| compound | space group | case | observed | theory | average volume per atom [Å^3/atom] |
|---|---|---|---|---|---|
| Ti2AlN | P63/mmc | +1% biaxial strain in the (0001) plane | - | DFT-HSE06 | 13.1 |
| orthorhombic Nb3B4 | #71 | - | volume = 10.97 Å³/atom (diffraction) | DFT-r2SCAN | 10.5 |